Cohesive energy, by material and method

β-FeSe (P4/nmm). Measurements give 707 kJ/mol, or 3.66 eV per atom (heats of formation). Calculations give 4.2 eV/atom with r2SCAN+rVV10 and 4.01 eV/atom with r2SCAN.

Lu (P63/mmc). In the lab it is 102.2 kcal/mol, or 4.432 eV per atom, 428 kJ/mol, or 4.44 eV per atom (atomization enthalpy at 0 K), 4.43 eV per atom (0 K) and 4.4 eV per atom (0 K). Calculations give 4.17 eV/atom with PBE, 4.59 eV/atom with r2SCAN+rVV10 and 4.31 eV/atom with r2SCAN.

rock-salt LiH. Experiment gives 467.56 kJ/mol, or 2.423 eV per atom (298.15 K, atomisation enthalpy at 298 K), 112.1 kcal/mol, or 2.431 eV per atom and 2.49 eV per atom (with the zero-point energy taken out). Calculations give 2.46 eV/atom with diffusion Monte Carlo on cohesion (with LDA's fixed nodes), 2.36 eV/atom with RPA, on the r2SCAN structure, 2.48 eV/atom with AFQMC, on the r2SCAN structure, 2.36 eV/atom with the RPA on formation and cohesion (on r2SCAN's orbitals), 2.46 eV/atom with r2SCAN+rVV10, 2.46 eV/atom with diffusion Monte Carlo, on the r2SCAN structure, 2.42 eV/atom with r2SCAN and 2.35 eV/atom with PBE.

altaite (PbTe). Measurements give 465 kJ/mol, or 2.41 eV per atom (heats of formation). Calculations give 3.05 eV/atom with r2SCAN, 3.258 eV/atom with AFQMC, 3.25 eV/atom with diffusion Monte Carlo on cohesion (with LDA's fixed nodes), 3.09 eV/atom with PBE, 3.07 eV/atom with the RPA on formation and cohesion (on r2SCAN's orbitals), 3.29 eV/atom with r2SCAN+rVV10 and 3.26 eV/atom with AFQMC on cohesion (with the RPA's size correction).

orthorhombic BaI2 (Pnma). Measurements give 3.55 eV per atom (heats of formation) and 244.8 kcal/mol, or 3.539 eV per atom (298 K). Calculations give 3.77 eV/atom with diffusion Monte Carlo, on the r2SCAN+rVV10 structure, 3.61 eV/atom with r2SCAN, 3.68 eV/atom with AFQMC, on the r2SCAN+rVV10 structure, 3.81 eV/atom with r2SCAN+rVV10, 3.5 eV/atom with RPA, on the r2SCAN+rVV10 structure and 3.32 eV/atom with PBE.

rock-salt YP (Fm-3m). Experiment gives 1051 kJ/mol, or 5.446 eV per atom (heats of formation). Calculations give 5.5 eV/atom with PBE, 5.83 eV/atom with r2SCAN+rVV10 and 5.62 eV/atom with r2SCAN.

Cr2O3 (R-3c). In the lab it is 5.5294 eV per atom (hexagonal, 0 K) and 5.56 eV per atom. Calculations give 5.22 eV/atom with RPA, on the r2SCAN+U structure, 5.7 eV/atom with r2SCAN+rVV10, 5.53 eV/atom with r2SCAN and 5.5 eV/atom with PBE.

antifluorite Rb2S (Fm-3m). Measurements give 191.1 kcal/mol, or 2.762 eV per atom (experimental atomization energy per formula unit), 2.75 eV per atom (heats of formation), 192 kcal/mol, or 2.78 eV per atom (298 K) and 189 kcal/mol, or 2.732 eV per atom (antifluorite). Calculations give 2.77 eV/atom with AFQMC, on the r2SCAN+rVV10 structure, 2.7 eV/atom with r2SCAN, 2.55 eV/atom with PBE, 2.81 eV/atom with r2SCAN+rVV10 and 2.74 eV/atom with diffusion Monte Carlo, on the r2SCAN+rVV10 structure.